## orthorhombic Bi2OS2 [Ibam], +1.5% shear strain between [100] and [001]
r²SCAN results
remark: without LO-TO splitting
maximum zone-center phonon frequency (no LO-TO splitting): 448 cm-1

## trigonal H6IrNaSr [P3m1]
GGA-PBEsol results
remark: without LO-TO splitting
maximum zone-center phonon frequency (no LO-TO splitting): 2033 cm-1

## MgHg4S4Se [R3m], +0.8% biaxial strain in the (0001) plane
GGA-PBEsol results
remark: without LO-TO splitting
maximum zone-center phonon frequency (no LO-TO splitting): 345 cm-1

## wurtzite-stannite CdCu2S4Si
GGA-PBEsol results
remark: without LO-TO splitting
maximum zone-center phonon frequency (no LO-TO splitting): 512 cm-1

## half-Heusler MgPtSb [F-43m], -1% biaxial strain in the (110) plane
PET-OMat-S (machine-learned potential) results
remark: without LO-TO splitting
maximum zone-center phonon frequency (no LO-TO splitting): 235 cm-1

## tetragonal CaF2MgS [P4mm]
r²SCAN results
remark: without LO-TO splitting
maximum zone-center phonon frequency (no LO-TO splitting): 476 cm-1

## Ga2SiS [I-42d], -1% uniaxial strain along [100]
r²SCAN results
remark: without LO-TO splitting
maximum zone-center phonon frequency (no LO-TO splitting): 414 cm-1

## trigonal Li2Nb2SSe3 [P3m1], -1.5% uniaxial strain along [11-20]
HSE results
remark: without LO-TO splitting
maximum zone-center phonon frequency (no LO-TO splitting): 427 cm-1

## tetragonal Cd2P4SiSn [I-42m], on the lattice of Cd2SnSiAs4
GGA-PBEsol results
remark: without LO-TO splitting
maximum zone-center phonon frequency (no LO-TO splitting): 396 cm-1

## rhombohedral Hg2S5Zn3 [R3m]
GGA-PBEsol results
remark: without LO-TO splitting
maximum zone-center phonon frequency (no LO-TO splitting): 334 cm-1

## tetragonal MgPb2S2Se [I4/mmm]
GGA-PBEsol results
remark: without LO-TO splitting
maximum zone-center phonon frequency (no LO-TO splitting): 265 cm-1

## orthorhombic As2Ga5PSb2 [Imm2]
PET-OMat-S (machine-learned potential) results
remark: without LO-TO splitting
maximum zone-center phonon frequency (no LO-TO splitting): 330 cm-1

## hexagonal Ba2PbSiZn2 [P-6m2]
HSE results
remark: without LO-TO splitting
maximum zone-center phonon frequency (no LO-TO splitting): 213 cm-1

## hexagonal Al2AuCuO4 [P-6m2]
GGA-PBEsol results
remark: without LO-TO splitting
maximum zone-center phonon frequency (no LO-TO splitting): 804 cm-1

## ScTiCu4ZnAl [P4/mmm]
PET-OMAD-S (machine-learned potential) results
remark: without LO-TO splitting
maximum zone-center phonon frequency (no LO-TO splitting): 312 cm-1

## trigonal CdCl6CsTl [P312]
r²SCAN results
remark: without LO-TO splitting
maximum zone-center phonon frequency (no LO-TO splitting): 247 cm-1

## NiAs-type baria [P63/mmc], +2% biaxial strain in the (10-10) plane
rigid-ion Morse (force field) results
remark: without LO-TO splitting
maximum zone-center phonon frequency (no LO-TO splitting): 448 cm-1
experiment: unstrained BaO (Fm-3m): highest zone-centre phonon = 146 cm⁻¹ (infrared TO mode)

## BaCaAg2As2 [P-3m1], +1% biaxial strain in the (11-20) plane
PET-MAD-S 1.6 (machine-learned potential) results
remark: without LO-TO splitting
maximum zone-center phonon frequency (no LO-TO splitting): 192 cm-1

## tetragonal AsGeTa [I4mm]
GGA-PBEsol results
remark: without LO-TO splitting
maximum zone-center phonon frequency (no LO-TO splitting): 241 cm-1

## ScZr3C [Pm-3m]
GGA-PBEsol results
remark: without LO-TO splitting
maximum zone-center phonon frequency (no LO-TO splitting): 524 cm-1

## cubic CaNaP [F-43m]
GGA-PBEsol results
remark: without LO-TO splitting
maximum zone-center phonon frequency (no LO-TO splitting): 234 cm-1

## orthorhombic Cd2MgSeTe2 [Imm2]
PET-OMAD-S (machine-learned potential) results
remark: without LO-TO splitting
maximum zone-center phonon frequency (no LO-TO splitting): 260 cm-1

## tetragonal Ge2NiSnSr [I4mm]
GGA-PBEsol results
remark: without LO-TO splitting
maximum zone-center phonon frequency (no LO-TO splitting): 230 cm-1

## ZnO (zinc monoxide)
GGA-PBEsol results
remark: without LO-TO splitting
maximum zone-center phonon frequency (no LO-TO splitting): 535 cm-1
experiment: highest zone-centre phonon = 551.7 cm⁻¹ (single crystal, 10 K, inelastic neutron scattering)

## tetragonal N2OTi2 [I4/mmm]
SevenNet-l3i5 (machine-learned potential) results
remark: without LO-TO splitting
maximum zone-center phonon frequency (no LO-TO splitting): 693 cm-1

## tetragonal BiCa4ISe2 [I4/mmm], on the lattice of Ca4BiTe2I
r²SCAN results
remark: without LO-TO splitting
maximum zone-center phonon frequency (no LO-TO splitting): 183 cm-1

## trigonal AgF6GaSn [P3], +3% biaxial strain in the (0001) plane
r²SCAN results
remark: without LO-TO splitting
maximum zone-center phonon frequency (no LO-TO splitting): 517 cm-1

## trigonal Al2Co2Si [P-3m1], -1% uniaxial strain along [0001]
r²SCAN results
remark: without LO-TO splitting
maximum zone-center phonon frequency (no LO-TO splitting): 411 cm-1

## orthorhombic Cd2O4SnZn [Imma]
GGA-PBEsol results
remark: without LO-TO splitting
maximum zone-center phonon frequency (no LO-TO splitting): 446 cm-1

## monoclinic Al2Cs2P2S [C2/m]
PET-OMat-S (machine-learned potential) results
remark: without LO-TO splitting
maximum zone-center phonon frequency (no LO-TO splitting): 423 cm-1

## rhombohedral LiNbO6Sc2 [R3], +1.5% biaxial strain in the (0001) plane
r²SCAN results
remark: without LO-TO splitting
maximum zone-center phonon frequency (no LO-TO splitting): 720 cm-1

## hexagonal Hg3Pt2Sr [P6/mmm], +1.12% shear strain between [0001] and [11-20]
MACE-MPA-0 (machine-learned potential) results
remark: without LO-TO splitting
maximum zone-center phonon frequency (no LO-TO splitting): 147 cm-1